Computed values

At the DFT-PBEsol level, YAsO4 [I41/amd] (remark: without LO-TO splitting) shows an ω_max(Γ) of 642 cm^-1. When YAsO4 (I41/amd) is measured, the highest zone-centre phonon is 888 cm⁻¹ (powder, Raman).
According to DFT-PBEsol, NbMoAuAl5 [Pmm2] (remark: without LO-TO splitting) has an ω_max(Γ) of 376 cm^-1.
At the DFT-PBEsol level, YAuO2 [P63/mmc] (-3% uniaxial strain along [11-20]) (remark: without LO-TO splitting) shows an ω_max(Γ) of 687 cm^-1.
At the DFT-HSE06 level, TiRu2Al5 [Pmmm] (remark: without LO-TO splitting) shows an ω_max(Γ) of 415 cm^-1.
At the DFT-HSE06 level, TaPt3 [Fm-3m] (remark: without LO-TO splitting) shows an ω_max(Γ) of 160 cm^-1.
At the PET-OMat-S (machine-learned potential) level, Cs2HAuBr6 [I4/mmm] (remark: without LO-TO splitting) shows an ω_max(Γ) of 687 cm^-1.
At the MACE-MPA-0 (machine-learned potential) level, V7Ir [I4/mmm] (remark: without LO-TO splitting) shows an ω_max(Γ) of 256 cm^-1.
According to DFT-r2SCAN, ZnSiO3 [Ibam] (-2% uniaxial strain along [001]) (remark: without LO-TO splitting) has an ω_max(Γ) of 1160 cm^-1.
At the DFT-PBEsol level, BaSrTi2O6 [Pmm2] (remark: without LO-TO splitting) shows an ω_max(Γ) of 768 cm^-1.
According to rVV10, C7H5Cl2NO2 [P-1] (remark: without LO-TO splitting) has an ω_max(Γ) of 3334 cm^-1.
According to SevenNet-0 (machine-learned potential), Y3Pt2Hg3 [P-62m] (remark: without LO-TO splitting) has an ω_max(Γ) of 157 cm^-1.
According to DFT-PBEsol, Hf3Ti3Ru4Ir2 [P4/mmm] (remark: without LO-TO splitting) has an ω_max(Γ) of 252 cm^-1.